DFT results

Formula, Symmetry, System, Method, Calculated bandgap [eV], experimental value
CsPbI3, No. 140, -, DD-r2SCANH, 2.59, -
LiAlS2, P-3m1, -, AM05, 2.67, -
In3Al2N3As2, R3m, -, HISS, 0.00, -
beta-HgS, -, -, B3PW91, 0.00, "HgS (F-43m): optical gap = 0.54 eV (film, absorption edge from transmission and reflection)"
Hf2ZrS2Se4, No. 12, -, rMS-RPBEl, 0.74, -
NbZr2CN2, No. 44, same cell size and shape as HfZr2CN2, HSE, 0.00, -
Sr2CuO3, No. 71, +1% biaxial strain parallel to (010), r2SCAN+D4, 0.00, "unstrained Sr2CuO3 (single-chain cuprate, Immm): band gap = 1.5 eV"
MgZn3Se3Te, P3m1, -1% biaxial strain in the (11-20) plane, HSE, 1.50, -
RbMgH2F, No. 123, "+2.25% [110] uniaxial strain, lateral dimensions fixed", DD-RSH-CAM, 5.40, -
SrPbAlNbO6, No. 216, -, GW (G0W0 from PBEsol), 4.32, -
Sr3Lu4O9, R32, -, HSE, 4.75, -
B5N3As2, No. 44, same cell size and shape as B5N3P2, HSE, 0.00, -
InGa2Al3Sb6, No. 156, -2% biaxial strain parallel to (11-20), EV93, 0.36, -
BeS, No. 136, "+4.5% (001) biaxial strain, out-of-plane dimension fixed", B3PW91, 5.01, unstrained BeS (F-43m): band gap = 5.5 eV
W4RhAl5, No. 83, -, HSE, 0.00, -
Ga5NP4, No. 82, -, HSE, 2.35, -